Calculations on NbW in Cmmm with PET-OMAD-S (machine-learned potential) yield an average volume per atom of 16.5 Å³/atom. Calculations on Hf2SnS4Te2 in #156 (-2.4% equibiaxial strain in (0001), other strain components zero) with HSE06+D3(BJ) yield a theoretical E_g of 0.00 eV. With mBEEF, we obtain for C6H2F4O2 in #14 (P = 1 GPa) an electron band mass of 0.62 m₀. Calculations on magnesium metatitanate in #155 (ordered R32 structure with 12% unlike-atom pairs) with rSCAN (remark: doubtful: it includes the strain energy of another functional's geometry) yield a relative energy taking the R-3 atomic ordering with 25% unlike-species pairs as zero of 189.0 meV/atom. Calculations on Cd5MgS3Te3 in #8 with DFT-r2SCAN yield an E_f of -0.76 eV/atom. With DFT (LDA), we obtain for K2ZrI4Br2 in #87 a theoretical E_g of 1.76 eV. Calculations on CsVBr6 in #216 with PET-OMat-S (machine-learned potential) yield an average volume per atom of 40.7 Å³/atom. Calculations on YbNiIn2 in #63 (uniaxial strain ε = -3% along [010]) with HSE12s yield a density of electronic states g(E) within roughly 0.2 eV on either side of the Fermi level of 0.308 states/eV per atom. With DFT-PBEsol, we obtain for Mg2Zn3S4Se in #119 a static relative permittivity of 8.3. With DFT (LDA), we obtain for MgIn2Se4 in P-42m an electron band mass of 0.12 m₀. With DFT (LDA), we obtain for Ga3AlPSb3 in R3m (+1% biaxial strain in the (0001) plane, other dimensions held) a density of electronic states g(E) within roughly 0.2 eV on either side of the Fermi level of 0.047 states/eV per atom. With DFT (LDA), we obtain for Hg4SSe2Te in P4mm a density of electronic states g(E) within roughly 0.2 eV on either side of the Fermi level of 0.478 states/eV per atom. With DFT-PBEsol, we obtain for Sc3VC2P2 in #164 an average volume per atom of 13.8 Å³/atom. With DFT-r2SCAN, we obtain for KNbSe3 in #221 a density ρ of 4.627 g/cc, a mean nearest-neighbour (NN) spacing of 2.759 Å, a lattice constant a of 5.097 Å and a mean distance between the selenium site and the 2 closest atoms of 2.548 Å. Calculations on IrGe in C2/m with DFT-PBEsol yield an elastic Debye temperature θ_D of 339.3 K. As measured, IrGe (orthorhombic MnP-type, Pnma) has a Debye temperature of 158 K (ceramic, calorimetric, low-temperature specific heat fit below 6 K). Calculations on C16H4F10N4 in #2 (P = 4 GPa) with HSE06+D3(BJ) yield an electron band mass of 2.04 m₀. Calculations on stannite-type Cu2ZnSiTe4 (uniaxial strain ε = +1.5% along [110]) with DFT-r2SCAN yield an average volume per atom of 26.8 Å³/atom. Calculations on BaCa2Zn11 in #71 with HISS yield a theoretical E_g of 0.00 eV. Calculations on GeRuSi in #62 with BEEF-vdW yield an E_f of -0.22 eV/atom. Calculations on AgCuAu3Sn3 in #156 with DFT-r2SCAN yield an E_f of -0.05 eV/atom. With DFT-PBEsol, we obtain for V2InO6 in #12 an E_f of -2.21 eV/atom. With DFT-PBEsol, we obtain for Heusler NbCo2Al (P = 4 GPa) a theoretical E_g of 0.00 eV. Calculations on SrMg6Zn4 in #187 with OFR2 yield an average volume per atom of 20.6 Å³/atom. Calculations on strontium peroxide in #139 (P = 6 GPa) with DFT-PBEsol yield an average volume per atom of 12.9 Å³/atom. Measurements on SrO2 (I4/mmm) at ambient pressure find a volume of 13.76 Å³/atom (diffraction). With DFT-PBEsol, we obtain for Ag2CdZn3Ga2S8 in #1 (P = 2 GPa) an electron band mass of 0.16 m₀. With DFT-PBEsol, we obtain for PdIrSi2 in #99 (remark: without LO-TO splitting) a highest-frequency Γ mode without LO–TO splitting of 378 cm⁻¹. Calculations on Cu2CdSiTe4 in Ama2 (+6.75% shear strain between [100] and [010]) with DFT-HSE06 yield a theoretical direct gap E_g,dir of 1.197 eV, a hole conductivity effective mass (directional harmonic mean) of 0.267 m₀, an E_strain of 6.185 meV/atom and a shear stress of 1.032 GPa. Calculations on K2Hf2O5 in #12 with B3LYP yield an onset energy of strong light absorption (abs. coeff. 10/μm) of 7.136 eV, a reflectivity at 589 nm of 6.882 %, an optical constant n at 589 nm of 1.711, an imaginary refractive index (589 nm) of 0.000, an optical constant n at 193 nm of 2.049 and an imaginary refractive index (193 nm) of 0.021. Calculations on YAlCl6 in C2 (+1% biaxial strain in the (001) plane) with HSE06+D3 yield a theoretical E_g of 5.94 eV. With DFT-r2SCAN, we obtain for VNi5 in #65 a theoretical E_g of 0.00 eV. Calculations on CrV2MoN4 in #156 (ordered P3m1 structure with 4% unlike-atom pairs) with TPSS (remark: doubtful: it includes the strain energy of another functional's geometry) yield a relative energy taking the P3m1 atomic ordering with 9% unlike-species pairs as zero of -22.69 meV/atom. With DFT-r2SCAN, we obtain for Nb3Ru in #63 a density of electronic states g(E) within roughly 0.2 eV on either side of the Fermi level of 0.577 states/eV per atom.